Calculated properties

Ga2Al2As3Sb [C2] (-2% equibiaxial strain in (001)) was studied in r2SCAN+rVV10, where its atomic volume equals 23.5 Å³ per atom.
Within mBEEF, Cd2HgSe3 [Imm2] is found to have an atomic volume of 29.4 Å³ per atom.
NbAu3 [P4/mmm] was studied in PET-OMat-S (machine-learned potential), where its atomic volume equals 17.9 Å³ per atom.
Within GGA-PBEsol, Mg3Zn2O5 [I4/mmm] (under 12 GPa) is found to have an atomic volume of 8.9 Å³ per atom.
Within r²SCAN, Mg3N2 (magnesium nitride) [R-3c] is found to have an atomic volume of 12.0 Å³ per atom.
Sr2CaGeO [P4/mmm] was studied in GGA-PBEsol, where its atomic volume equals 23.5 Å³ per atom.
BaCaAu2Zn2 [C2/m] was studied in HSE, where its atomic volume equals 25.4 Å³ per atom.
Within rVV10, TaV2S5Se [P3m1] is found to have an atomic volume of 19.0 Å³ per atom.
Fr2PbCl4 [I4/mmm] was studied in HISS, where its atomic volume equals 40.4 Å³ per atom.
Within GGA-PBEsol, YLiS2 [P2/m] is found to have an atomic volume of 21.4 Å³ per atom.
Within PET-OMat-S (machine-learned potential), GeSi3C4 [P-4m2] (-3% uniaxial strain along [001]) is found to have an atomic volume of 10.7 Å³ per atom.
trigonal BaSi2 [P-3m1] was studied in LDA, where its atomic volume equals 24.1 Å³ per atom. Measurements on it find a volume of 25.20 Å³/atom (diffraction).
Within HSE, MgBe5S2Te4 [P3m1] (-3% uniaxial strain parallel to [0001]) is found to have an atomic volume of 20.8 Å³ per atom.
Within r²SCAN, Ti6HfSiC4 [P-6m2] is found to have an atomic volume of 12.8 Å³ per atom.
Within SCAN+rVV10, Cs2MgI2Cl2 [I4/mmm] is found to have an atomic volume of 36.1 Å³ per atom.
MgIn2Se4 (magnesium indium selenide) [I-42m] (+0.8% equibiaxial strain in (110)) was studied in HSE, where its atomic volume equals 29.3 Å³ per atom.